r2SCAN meta-GGA gives rock-salt LaP [Fm-3m] a V/N of 28.0 Å^3/atom. When it is measured, the volume is 27.34 Å³/atom (diffraction).
r2SCAN meta-GGA predicts that Mg2PbSiP4 [I-4, #82] has a V/N of 23.5 Å^3/atom.